First-principles data

| Formula | Symmetry | Case | expt. | Theory | Remark | Result |
|---|---|---|---|---|---|---|
| Hf2ON2 | P3m1 | - | - | HSE06 hybrid DFT | - | theoretical direct band gap 3.97 eV; calculated density 11.54 g/cm^3 |
| threefold-coordinated oxygen vacancy adjacent to Sn and La in polar HfO2 at Δμ(O) = −2 eV | - | - | - | VASP (PBEsol, Makov-Payne) | - | thermal depth of the first trapped electron 2.67 eV; E_opt of the first trapped electron 3.81 eV; E_bind 0.838 eV |
| Y5Th3Ru8 | Pm-3m | - | - | r2SCAN+rVV10 | - | calculated density 9.98 g/cm^3; decomposition energy ΔEd (compound minus competing phases) -18 meV/atom; atomisation energy per atom 6.31 eV per atom; electronic density of states at the Fermi level N(EF) 0.44 per eV per atom |
| (11-23) rhombohedral HgMo6S8 surface | R-3 | - | - | r2SCAN meta-GGA | perhaps lowered by a distortion | surface energy γ 0.52 J m⁻² |
| orthorhombic KPb2F5 | Imm2 | - | - | r2SCAN meta-GGA | - | magnetic moment 0.00 Bohr magnetons per atom |
| (103) tetragonal Li2BeO2 surface | I-42d | - | - | r2SCAN meta-GGA | - | surface energy γ 1.25 J m⁻² |
| 10-nm-thick C-doped Ga20In16N36 | - | - | - | HSE06 with charge correction, with the valence edge from PBE+U shifted to HSE06 | - | defect level above the VBM 0.9144 eV |
| orthorhombic Li3GaO3 | C2221 | - | - | r2SCAN meta-GGA | - | calculated density 3.43 g/cm^3; decomposition energy ΔEd (compound minus competing phases) 70 meV/atom; atomisation energy per atom 4.36 eV per atom |
| spinel MgRh2O4 | - | - | - | r2SCAN meta-GGA | - | ΔEf -1.50 eV per atom |
| Tl2UO4 | Cmce | - | - | r2SCAN meta-GGA | - | ΔEf -2.27 eV per atom |
| (103) tetragonal Ni2Be surface | I4/mmm | spin polarization neglected | - | DFT (PBE) | - | surface energy γ 2.17 J m⁻² |
| 4H polytype of SiC containing 10^19.45 B dopant atoms/cm³ after growth at 2200 °C in a 10^−1 bar hydrogen ambient with anion share 1 | - | - | - | HSE06 defect energies in mass action | hydrogen from H2 or its compound with the anion, whichever gives it the lower chemical potential | common logarithm of the number of holes per cubic centimeter 18.04; log10(compensating charge concentration [cm^-3]) 16.61; chemical-potential supersaturation -0.0328 eV |
| trigonal rubidium aluminum molybdate | P-3m1 | - | - | PBE0 | - | theoretical energy band gap 6.37 eV |
| ZnTe co-doped with 10^19.42 cm⁻³ As and 10^20.7 cm⁻³ S and grown at 770 °C with an anion share of 0.96 | - | - | - | VASP (PBEsol with hybrid band edges) | - | common logarithm of the number of holes per cubic centimeter 18.30; acceptor ionisation energy 0.0495 eV; log10(compensating charge concentration [cm^-3]) 19.08; chemical-potential supersaturation 0.391 eV |
| HfIrSn | P-62m | (10-10) surface | - | r2SCAN meta-GGA | - | E_vac − EF 4.13 eV |
| orthorhombic ScSeCl | Pmmn | - | - | HSE06 hybrid DFT | - | theoretical direct band gap 2.36 eV |
| orthorhombic aluminum tantalate | Cmmm | - | AlTaO4 (C2/m): volume = 11.73 Å³/atom (diffraction) | r2SCAN+rVV10 | - | average volume per atom 10.2 Å3/atom |
| monoclinic lithium scandium bromide | C2 | - | - | HSE06 hybrid DFT | - | ΔEf -1.76 eV per atom |
| trigonal Tl2Si2O5 | P321 | - | - | r2SCAN+rVV10 | - | ΔEf -2.25 eV per atom |
| monoclinic Ca2AlF7 | C2/m | - | - | PBEsol ΔSCF | - | Stokes shift of the Ce³⁺ emission 0.58 eV |
| hexagonal lithium potassium sulfate | P63 | - | density = 2.393 g/cm³ (293 K) | r2SCAN meta-GGA | - | calculated density 2.40 g/cm^3; decomposition energy ΔEd (compound minus competing phases) -7 meV/atom; atomisation energy per atom 4.44 eV per atom |
| monoclinic Li8HgCd3Cl16 | Pm | - | - | r2SCAN meta-GGA | - | magnetic moment 0.00 Bohr magnetons per atom |
| Ir5InGa4 | P4/mmm | - | - | r2SCAN meta-GGA | - | bulk modulus B0 230 GPa |
| alpha-SnSe | Pnma | - | band gap = 0.9 eV (orthorhombic) | r2SCAN+rVV10 | - | theoretical energy band gap 0.87 eV |